lead-tin yellow type I (Pb<sub>2</sub>SnO<sub>4</sub>) (P4<sub>2</sub>/mbc, no. 135), biaxially strained by -1.2% in the (100) plane | DFT (PBE) | V/N: 18.3 A^3/atom
GaAlB<sub>2</sub>N<sub>4</sub> (Cm, no. 8), +3% strain applied along the [001] axis | PBE0@PBE | calculated band gap: 5.65 eV
VSnSe<sub>4</sub> (P-3m1, no. 164), +1.5% strain applied along the [11-20] axis | PBE+D3(BJ) | net magnetization: 0.19 μB/atom
GeSc<sub>2</sub>Te<sub>4</sub> (I-4m2, no. 119), biaxially strained by +0.8% in the (001) plane | DFT (PBEsol) | energy difference ΔE with respect to the unstrained lattice: 1.608 meV per atom | half-trace of the in-plane stress tensor (compression negative): 1.125 GPa
LuGa<sub>3</sub> (Pm-3m, no. 221) | DFT (PBE) (remark: without LO-TO splitting) | highest-frequency Γ mode without LO–TO splitting: 176 1/cm
HfSi<sub>4</sub>C<sub>5</sub> (P3m1, no. 156) | GFN1-xTB (tight binding) | electron band mass: 4.20 m₀
Sr<sub>2</sub>InTaO<sub>6</sub> (P4/mmm, no. 123), at the lattice parameters of Sr<sub>2</sub>InVO<sub>6</sub> | DFT (PBEsol) | calculated minimum direct energy gap: 2.252 eV [experiment: unstrained Sr2InTaO6 (P21/c): band gap = 3.84 eV (powder, diffuse reflectance)]
ZrSiC<sub>2</sub> (P3m1, no. 156), +3% axial strain along [1-100] at fixed cross-section | DFT (PBE) | energy difference ΔE with respect to the unstrained lattice: 9.624 meV per atom | uniaxial stress σ (positive in tension): 7.551 GPa
Re<sub>3</sub>Co<sub>5</sub> (Pmm2, no. 25), biaxially strained by -1.2% in the (010) plane | PET-OMat-S (machine-learned potential) | energy difference ΔE with respect to the unstrained lattice: 5.299 meV per atom | half-trace of the in-plane stress tensor (compression negative): -5.861 GPa
tetragonal platinum monosulfide, biaxially strained by -2% in the (001) plane | DFT (PBEsol) (remark: doubtful) | calculated minimum direct energy gap: 0.385 eV [experiment: unstrained PtS (P42/mmc): band gap = 1.4 eV (powder, diffuse reflectance)]
BaCaHfTiO<sub>6</sub> (I-4, no. 82), biaxially strained by -3% in the (001) plane | DFT-LDA | cell length a: 5.386 Å | c-axis length: 8.214 Å | theoretical density: 6.965 g/cm³ | ⟨d<sub>NN</sub>⟩: 2.065 Å | minimum first-shell distance around Ti: 1.906 Å | d<sub>max</sub> from Ti to its first coordination shell: 2.021 Å
NaCrSe<sub>2</sub> (R-3m, no. 166) | r2SCAN meta-GGA | largest local magnetic moment (spin contribution): 3.174 μ_B [experiment: ordered moment = 2.36 μB (for Cr, powder neutron diffraction)]
bcc molybdenum | PW91+SOC | mean density of states in a window of roughly ±0.2 eV centred on E<sub>F</sub>: 0.625 states/eV per atom | Fermi-surface average of v<sub>F</sub>: 7.864 10⁵ m/s
MnFeSb (P-62m) | SCAN | calculated band gap: 0.00 eV
WMoN2 (P-3m1) | PET-OMAD-S (machine-learned potential) | stiffness matrix element C44: 294.8 GPa | isotropic Poisson ratio (VRH): 0.257 | polycrystalline longitudinal sound velocity: 7.007 km/s | v<sub>t</sub> (polycrystal): 4.007 km/s | elastic Debye temperature θ<sub>D</sub>: 617.5 K
ordered RuGe<sub>0.5</sub>Si<sub>0.5</sub> (Fm-3m, no. 225) | SevenNet-l3i5 (machine-learned potential) (remark: without LO-TO splitting) | highest-frequency Γ mode without LO–TO splitting: 243 1/cm
Ni5ZnO8 (F-43m) | PBE+U | formation energy from the elements: -1.13 eV per atom
LaZn (Pm-3m, no. 221) | DFT (PBEsol) | theoretical density: 6.756 g/cm³ | ⟨d<sub>NN</sub>⟩: 3.195 Å | cell length a: 3.689 Å | average distance from the La site to its 8 nearest neighbors: 3.195 Å [experiment: a = 3.76 Å (B2)]
ordered Cd<sub>0.5</sub>Zn<sub>0.5</sub>Se (P3m1, no. 156) | GW (G0W0 from PBE) | calculated minimum direct energy gap: 1.577 eV [experiment: Cd0.5Zn0.5Se (alloy, F-43m): band gap = 2.1 eV (experimental value quoted from Adachi's 2009 compilation)]
Ge<sub>2</sub>Sc<sub>2</sub>Te<sub>5</sub> (P-3m1, no. 164) | rVV10 | cell length a: 4.235 Å | c-axis length: 17.25 Å | theoretical density: 5.413 g/cm³ | ⟨d<sub>NN</sub>⟩: 2.957 Å | minimum first-shell distance around Ge: 3.015 Å | d<sub>max</sub> from Ge to its first coordination shell: 3.045 Å
Ag<sub>2</sub>InSn (P3m1, no. 156) | DFT-LDA (remark: doubtful: it includes the strain energy of another functional's geometry) | formation energy from the elements: 0.09 eV per atom
Ga<sub>2</sub>AlP<sub>3</sub> (P3m1, no. 156), biaxially strained by +0.5% in the (11-20) plane | DFT (PBE) | (11-20) out-of-plane strain: -0.263 %
Sb<sub>3</sub>Ga<sub>2</sub>P<sub>3</sub>As<sub>2</sub> (R3m, no. 160) | PET-OMat-S (machine-learned potential) (remark: without LO-TO splitting) | highest-frequency Γ mode without LO–TO splitting: 353 1/cm
HgCd4S5 (R3m) | PET-OMat-S (machine-learned potential) | softest optical mode frequency at q = 0 (negative if unstable): 24.11 1/cm
SnMoN<sub>2</sub>Br<sub>2</sub> (P-6m2, no. 187) | DFT (PBE) (remark: doubtful) | net magnetization: 0.17 μB/atom
MgZnAsF (P-6m2, no. 187) | HSE06 hybrid DFT | calculated minimum direct energy gap: 0.795 eV
ordered InP<sub>0.5</sub>As<sub>0.5</sub> (I-42d, no. 122) | HSE06 hybrid DFT | calculated minimum direct energy gap: 0.723 eV
Na<sub>2</sub>Cd<sub>3</sub>Te<sub>4</sub> (P-43m, no. 215) | PBE+D3(BJ) (remark: without LO-TO splitting) | highest-frequency Γ mode without LO–TO splitting: 231 1/cm
TaNbCN (P31m) | PET-OMAD-S (machine-learned potential) | stiffness matrix element C44: 144.0 GPa | isotropic Poisson ratio (VRH): 0.262 | polycrystalline longitudinal sound velocity: 6.649 km/s | v<sub>t</sub> (polycrystal): 3.779 km/s | elastic Debye temperature θ<sub>D</sub>: 563.1 K
V<sub>8</sub>Mn<sub>2</sub>O<sub>15</sub>F<sub>5</sub> (Amm2, no. 38) | r2SCAN meta-GGA | largest local magnetic moment (spin contribution): 4.100 μ_B
selenium (P3<sub>1</sub>21, no. 152) | DFT-LDA | harmonic mean of the directional hole effective masses: 0.226 m₀ [experiment: hole mass = 1.4 m_e (trigonal, density-of-states)]
hexagonal WC (P-6m2) | DFT (PBE) (remark: without LO-TO splitting) | highest-frequency Γ mode without LO–TO splitting: 603 1/cm